Computed values

## orthorhombic In2NiCu3Au2 [Amm2]
r2SCAN meta-GGA results
ΔH_f: 0.0 eV/atom

## cubic Ir4Fe11Mn [Pm-3m], (001)-plane biaxial strain: +1.6%, cell clamped out of plane
r2SCAN meta-GGA results
DOS near E_F (about ±0.4 eV): 0.594 states/eV per atom
near-E_F spin polarization: -44.87 %
largest single-site spin moment (m_max): 3.621 Bohr magnetons
ΔE vs. the undeformed cell: 9.372 meV per atom
mean in-plane normal stress in the tension-positive convention: 6.830 GPa

## monoclinic C4H7I2NTe2 [Cc], uniaxial [001] strain of +3.6%
DFT (PBEsol) results
volume per atom: 17 Å3/atom

## orthorhombic YCa3Te4 [Cmmm]
r2SCAN meta-GGA results
ΔH_f: -1.8 eV/atom

## rhombohedral TaLi7O6 [R3], (10-10)-plane biaxial strain: -0.5%
GW (G0W0 from r2SCAN) results
calculated band-gap energy: 7.0 eV

## monoclinic NiKSbBr2Cl4 [C2]
DFT-LDA results
conduction-band effective mass: 4.39 m₀

## triclinic PbSn4As2 [P1]
PET-OMat-S (machine-learned potential) results
polycrystalline shear modulus in the Voigt-Reuss-Hill approximation: 8.42 GPa
Hill Young's modulus E_H: 22.53 GPa
Voigt-Reuss-Hill Poisson ratio ν_VRH: 0.337
polycrystalline P-wave velocity: 2.344 km/s
transverse wave speed c_T in a polycrystalline solid: 1.162 km/s
elastic Debye temperature θ_D: 122.8 K

## orthorhombic Sn2AuNiPd4 [Pmmm]
DFT (PBEsol) results
volume per atom: 16 Å3/atom

## tetragonal Al12Cu2LaSr [I4/mmm]
AM05 results
DOS near E_F (about ±0.4 eV): 0.294 states/eV per atom

## orthorhombic MoWO6 [Cmmm]
MACE-MPA-0 (machine-learned potential) results
remark: without LO-TO splitting
highest-frequency Γ mode without LO–TO splitting: 988 cm-1

## rhombohedral Cd3Be2S4Te [R3m]
DFT (PBEsol) results
harmonic average of the effective mass of holes over crystal directions: 0.370 m₀

## PtSn2S6, 2D slab
DFT (PBEsol) results
electron affinity (EA): 4.8 eV

## orthorhombic In4AuLiSr2 [Amm2]
r2SCAN meta-GGA results
volume per atom: 26 Å3/atom

## trigonal VMoTe4 [P-3m1], (0001)-plane biaxial strain: -2%
HSE06 hybrid DFT results
largest single-site spin moment (m_max): 1.396 Bohr magnetons

## orthorhombic Ga3In2As2P3 [Imm2]
SevenNet-0 (machine-learned potential) results
lowest ω_opt(Γ) (< 0 if imaginary): 48.06 cm-1

## monoclinic C4H5ClN2O4 [P21/c], external pressure of 4.5 GPa
HSE06+D3 results
largest Cl–ligand distance in the first coordination shell: 1.432 Å
relative volume change: -14.75 %

## orthorhombic Al2GaCo [Cmcm], (010)-plane biaxial strain: -1%
HSE06 hybrid DFT results
volume per atom: 14 Å3/atom

## tetragonal Pd4RuSc5 [P4/mmm]
DFT (PBEsol) results
remark: without LO-TO splitting
highest-frequency Γ mode without LO–TO splitting: 308 cm-1

## tetragonal MnZnGe [P4/nmm], fixed MgMnGe cell
DFT (PBEsol) results
magnetic moment: 0.7 Bohr magnetons per atom

## tetragonal Cu2AgAsSe4 [P-42m]
MACE-MPA-0 (machine-learned potential) results
elastic stiffness coefficient c44: 6.31 GPa
Voigt-Reuss-Hill Poisson ratio ν_VRH: 0.067
polycrystalline P-wave velocity: 1.654 km/s
transverse wave speed c_T in a polycrystalline solid: 1.127 km/s
elastic Debye temperature θ_D: 123.1 K

## triclinic C4H5AsO4S [P-1]
rVV10 results
ΔH_f: -0.4 eV/atom

## monoclinic PtNi [P2/m]
HISS results
magnetic moment: 0.7 Bohr magnetons per atom
experiment: Ni0.5Pt0.5 (alloy, Fm-3m): saturation moment per atom 0.22 μB (average moment per atom)

## MnGeO4 [C2/m]
MS0 results
magnetic moment: 0.5 Bohr magnetons per atom

## monoclinic AlInBSb3 [Cm], Cm-type order, 57% pairs of dissimilar atoms
DFT (PBEsol) results
crystallographic density D_x: 5.395 g/cm³
average distance from each atom to its closest neighbor: 2.437 Å
unit-cell parameter a: 7.358 Å
unit-cell parameter b: 12.65 Å
c-axis lattice parameter: 7.352 Å
angle β between the conventional lattice vectors a and c: 111.3 degrees